Calculated properties

Task: estimate the DFT (PBEsol) result for ThSi2-type BaGe₂.
Answer: cell volume per atom 27 A^3/atom
In experiments on BaGe2 (I41/amd), the volume is 27.93 Å³/atom (diffraction).